revTPSS gives NbAuAl2 [P4/mmm, #123] a heat of formation of -0.30 eV atom⁻¹. DFT (PBEsol) gives Rb2HfBr4I2 [C2/m] (-1.2% uniaxial strain along [010]) (remark: without LO-TO splitting) a highest phonon wavenumber at q = 0 (without LO–TO splitting) of 198 cm^-1. HSE06 hybrid DFT gives MgCd2AsClI2 [Pm, #6] a Debye characteristic temperature from elastic data of 133.6 K. DFT (PBEsol) gives V3Au2 [I4/mmm, #139] a bulk elastic modulus of 194 GPa. LDA (VWN) predicts that LiZrRhSn [F-43m, #216] has a directional harmonic mean hole mass ⟨1/m_h*⟩⁻¹ of 0.931 m_0. r2SCAN meta-GGA predicts that orthorhombic LaYO3 [Pnma, #62] has a lattice parameter a of 6.089 Å, a lattice parameter b of 8.527 Å, a lattice constant c of 5.884 Å, a ρ of 5.997 g cm⁻³, a mean distance to the closest neighbouring atom of 2.277 Å and a shortest Y nearest-neighbour distance of 2.241 Å. Measurements on LaYO3 (Pnma) find a = 5.89, b = 6.086, c = 8.511 Å (orthorhombic perovskite, Pbnm setting, on the paper's own axes). r2SCAN meta-GGA gives Ti2ZnAl3 [P63/mmc] an atomic volume of 15.5 Å³/atom. evGW0@r²SCAN predicts that NaLi3B2F10 [C2/m, #12] (+0.5% isotropic strain within the (001) plane) has a calculated band gap of 12.61 eV. r²SCAN+rVV10 gives CdGe2O2Br2 [C2/m, #12] an electron band mass of 0.46 m_0. evGW0@r²SCAN gives stannite-type Cu2HgSiTe4 (+1.6% [100] uniaxial strain) a calculated band gap of 0.42 eV. PET-MAD-S 1.6 (machine-learned potential) predicts that Pd3Cu2Ge [Cmmm, #65] (-2% [010] uniaxial strain) (remark: without LO-TO splitting) has a highest phonon wavenumber at q = 0 (without LO–TO splitting) of 213 cm^-1. MACE-MPA-0 (machine-learned potential) predicts that Mn2Co3RuSn2 [Fmmm, #69] has a bulk elastic modulus of 182 GPa. rVV10 gives Mo2Sn2PtS10 [P-3m1, #164] (remark: without LO-TO splitting) a highest phonon wavenumber at q = 0 (without LO–TO splitting) of 364 cm^-1. SCAN predicts that Cu2Al2Se3Te [C2, #5] has a calculated minimum direct band gap of 1.307 eV. GFN1-xTB (tight binding) predicts that PbSe2 [Pa-3, #205] (-1.2% isotropic strain within the (111) plane) has a softest optical mode frequency at q = 0 (negative if unstable) of 34.75 cm^-1. HSE06 hybrid DFT predicts that MoTaSnSe6 [P3m1, #156] has a calculated band gap of 0.00 eV. r2SCAN meta-GGA predicts that ZrTa3Si4Te4 [I4mm, #107] (remark: doubtful: it includes the strain energy of another functional's geometry) has a heat of formation of -0.53 eV atom⁻¹. r2SCAN meta-GGA predicts that Li2Ba2PAs [P-6m2, #187] (remark: doubtful: two programs disagree under PBEsol) has a κ_L,c(300 K) of 2.033 W m-1 K-1. SevenNet-l3i5 (machine-learned potential) gives YMoSn [P4/nmm] (remark: doubtful: it relaxed to a cell whose proportions differ from the given one's by over 8%; without LO-TO splitting) a highest phonon wavenumber at q = 0 (without LO–TO splitting) of 169 cm^-1. HSE06 hybrid DFT predicts that BaCuBSe3 [C2/m] has a heat of formation of -0.89 eV atom⁻¹. r2SCAN meta-GGA gives YCu3P [P4mm, #99] a N(E) within ~0.2 eV of E_F of 0.325 states/eV per atom, a Drude plasma energy ħω_p averaged over directions of 4.430 eV, an in-plane Drude plasma frequency of 4.277 eV, a free-carrier plasma energy in the c direction of 4.721 eV, a ρ_0λ averaged over transport directions of 16.65 10⁻¹⁶ Ω m² and a ρλ perpendicular to the c-axis of 16.31 10⁻¹⁶ Ω m². PET-OMat-S (machine-learned potential) predicts that CaNi2SiAs [I4mm, #107] has a modulus of rigidity (Hill average) of 50.71 GPa, a VRH-averaged elastic modulus E of 129.7 GPa, a second-order elastic constant C11 of 180.3 GPa, a second-order elastic constant C12 of 39.99 GPa, a second-order elastic constant C13 of 68.94 GPa and a second-order elastic constant C33 of 165.1 GPa. PBEsol on HSE06 bands with spin–orbit coupling gives GaBNAs [P-6m2, #187] (pressurized to 0.5 GPa) an electron mobility averaged over all directions at 300 K of 1650 cm2/V·s, a basal-plane electron mobility at 300 K of 2347 cm2/V·s, a 300 K electron mobility along the crystallographic c-axis of 257.2 cm2/V·s, a μ_h (300 K, directional average) of 705.8 cm2/V·s, a basal-plane μ_p at 300 K of 1007 cm2/V·s and a c-axis μ_p at 300 K of 103.8 cm2/V·s. PET-MAD-S 1.6 (machine-learned potential) gives BaCu2Si [P63/mmc] a bulk elastic modulus of 68 GPa. BEEF-vdW gives Mo2RhNi [Pmmm, #47] (remark: without LO-TO splitting) a highest phonon wavenumber at q = 0 (without LO–TO splitting) of 234 cm^-1. PET-MAD-S 1.6 (machine-learned potential) predicts that PdCd [Pnma, #62] has a softest optical mode frequency at q = 0 (negative if unstable) of 50.09 cm^-1. DFT (PBEsol) gives HgBe3S3Se [R3m] (-2% uniaxial strain along [11-20]) an atomic volume of 17.1 Å³/atom. DFT-LDA gives Hf2TiSe3Te3 [P3m1, #156] (remark: doubtful: it includes the strain energy of another functional's geometry) a heat of formation of -1.02 eV atom⁻¹. HSE06 hybrid DFT predicts that Ba2ZnO3 [Pnma, #62] (constrained to the Sr2ZnO3 lattice) has a calculated minimum direct band gap of 4.397 eV. DFT (PBEsol) predicts that NaGaVO4 [I-4, #82] has an atomic volume of 15.1 Å³/atom. rVV10 predicts that SeS2 [C2, #5] has an atomic volume of 24.9 Å³/atom. M06-SX gives Fr2AsCl5 [I4mm, #107] a calculated band gap of 4.49 eV.